* Cd3Se3O10 (space group P2_1), (010)-plane biaxial strain: -3%: DFT (PBEsol) mean atomic volume 13.8 Å³/atom; vs experiment: unstrained Cd3Se3O10 (P21): volume = 14.24 Å³/atom (293 K, diffraction)
* ordered Ga0.875Al0.125P0.75Sb0.25 (space group Pm), -3% biaxial strain parallel to (001), zero out-of-plane strain: MACE-MPA-0 (machine-learned potential) total energy per atom referenced to zero strain 21.36 meV per atom, average in-plane stress (tensile positive) -5.233 GPa